Calculated properties

compound	symmetry	theory	remark	formation energy [eV per atom]	expt.
CdEuGeSe4	Ama2	r²SCAN0	-	-1.12	-
Bi4Pb7Se13	C2/m	rev-vdW-DF2	-	-0.48	-
rock-salt LaSe	Fm-3m	r²SCAN0	-	-2.37	formation enthalpy -405 kJ/mol (cubic, 298 K)
Rh2GdSi2	I4/mmm	PBE+D3	-	-1.17	-
Ag3PO4	P-43n	r²SCAN+rVV10	-	-1.24	formation enthalpy -1005 kJ/mol (298 K)
chalcopyrite ZnSiP2	I-42d	vdW-DF-cx	-	-0.31	formation enthalpy -123.9 kJ/mol
ilmenite BiNaO3	R-3	r²SCAN+rVV10, corrected for spin-orbit coupling	-	-1.24	-
CsSbSe2	P21/c	r²SCAN+D4	-	-0.83	-
NiLaC2	Amm2	revTPSS	-	-0.29	-
half-Heusler SnPtMn	-	RPBE	-	-0.37	-
chalcopyrite AlAgSe2	-	r²SCAN+D3	-	-0.71	-
aragonite (CaCO3)	-	RPBE	-	-2.11	formation enthalpy -1207.1 kJ/mol (aragonite)
Li2B4O7	I41cd	optB86b-vdW	-	-2.54	formation enthalpy -3374.4 kJ/mol (tetragonal, 298 K)
sigma-Ta2Al	P42/mnm	DFT-PBEsol	-	-0.25	formation enthalpy -34.2 kJ/mol (298 K, Knudsen effusion mass spectrometry)
Na2SO3	P-3	revTPSS	-	-1.66	formation enthalpy -1100.8 kJ/mol (298 K)
B1 PrAs	-	optB88-vdW	-	-1.58	formation enthalpy -73.4 kcal/mol (NaCl structure)
ferroselite (FeSe2)	-	HSEsol	-	-0.34	formation enthalpy -109 kJ/mol, or -0.376 eV per atom (give or take 0.052, at 298 K)
cubic SnRb2Br6	-	vdW-DF3-opt2	-	-1.23	-
cubic perovskite IrBaO3	-	revPBE+D3	-	-1.43	-
LiBa4Ta3O12	P63mc	r²SCAN+D3	-	-3.29	-
lawrencite (FeCl2)	R-3m	DFT-PBEsol	-	-0.73	formation enthalpy -342.67 kJ/mol, or -1.1838 eV/atom (298 K)
VCl3	R-3	DFT-PBE	-	-1.30	formation enthalpy -143 kcal/mol (298 K)
CdBi2S4	C2/m	HSE06, corrected for spin-orbit coupling	-	-0.37	-
MgSrF4	P21	DFT-r2SCAN	-	-4.02	-
Sn2SrSe4	Fdd2	HSE06+D3	it relaxed far from the starting structure	-0.96	-
B2 CoHf	Pm-3m	MS2	-	-0.48	formation enthalpy -85.6 kJ/mol, or -0.4436 eV/atom (298 K, direct synthesis calorimetry)
wolframite-type MnMoO4	P2/c	r²SCAN+D4	-	-2.21	MnMoO4 (C2/m): formation enthalpy -284.8 kcal/mol (298 K, solution calorimetry)
spinel-type K2CdC4N4	-	revPBE	-	-0.07	-
BaAg2SnS4	I222	B3LYP	-	-0.93	-
Al2Gd	Fd-3m	PBE+D3	-	-0.55	-
Cs2W3O12Te	P63	rVV10	-	-2.21	-
rock-salt KH	-	MACE-MPA-0 (a learned potential that was trained on PBE), at its own relaxed structure and not DFT's	-	-0.20	formation enthalpy -14.5 kcal/mol (single crystal)